Simulation summary

| Formula | Space group | System | Theory | Remark | Magnetic moment [μB per atom] | measured |
|---|---|---|---|---|---|---|
| Co3Fe5 | Pmm2 | - | r2SCAN | - | 2.42 | - |
| Mn₂CaRb₂Te₄ | C2/m, #12 | at the lattice parameters of Cs₂CaMn₂Te₄ | r2SCAN | - | 0.00 | - |
| SnPt₆Cr | P4/mmm, #123 | at the lattice parameters of CrRh₆Sn | BLYP+SOC | - | 0.34 | - |
| Sn₂MnO₂Cl₂ | C2/m, #12 | parallel (FM) spin order | r²SCAN+rVV10 | - | 0.71 | - |
| CoMo₆ | R3̄m, #166 | under an applied pressure of 1.5 GPa | r2SCAN | - | 0.36 | - |
| CoPu₂ | P6̄2m, #189 | - | rVV10 | - | 3.46 | - |
| CrTeBr | R3m, #160 | - | MGGAC | - | 1.00 | - |
| CuUAs₂ | P4/nmm, #129 | - | PBEsol | - | 0.53 | saturation moment per atom = 0.3175 μB (single crystal, magnetisation) |
| MnBAsO | Pmc2₁, #26 | under an applied pressure of 3 GPa | r2SCAN | - | 0.00 | - |
| AlNiCo₂ | P4/mmm, #123 | - | HSE06 | doubtful: it relaxed to a cell whose proportions differ from the given one's by over 8% | 0.84 | - |
| CoCrGe | P6₃/mmc, #194 | - | WC | - | 0.74 | - |
| NiVBaP₂ | I4̄m2, #119 | -1% (001) biaxial strain | PBEsol | - | 0.19 | - |
| Fe2MnNi | Fm-3m | - | MS-PBEl | - | 2.04 | - |
| Al₅RuU | P4/mmm, #123 | - | PBEsol | not the ground state | 0.25 | - |
| ReTiS₄ | P3̄m1, #164 | - | rev-vdW-DF2 | - | 0.00 | - |
| TiCo5Al4 | P4/mmm | +3% uniaxial strain along [110] | r2SCAN | - | 0.17 | - |
| iron antimonate | I4₁/a, #88 | under an applied pressure of 6 GPa | HSE06 | - | 0.83 | - |
| Al₃Co₃Nb₂TaLi₃ | Imm2, #44 | Imm2 ordering, 33% unlike pairs | PBEsol | - | 0.01 | - |
| Cr3Rh7 | C2/m | - | PBEsol | not the ground state | 0.37 | - |
| NiPt₂Co₂Fe₅ | P4mm, #99 | +2.4% (100) biaxial strain | BEEF-vdW | - | 1.86 | - |
| Pd₂GdSi₂ | I4/mmm, #139 | uniaxial strain ε = -1.5% along [001] | r2SCAN | - | 1.43 | - |
| AuNiCr₂ | P4/mmm, #123 | uniaxial strain ε = +1.2% along [110] | PBEsol+SOC | - | 0.00 | - |
| GaCoB₂O₆ | R3̄, #148 | magnetic moments reversed on every other (0001) plane | r2SCAN | - | 0.00 | - |
| manganese dioxide | I4/m, #87 | - | AM05 | not the ground state | 1.00 | - |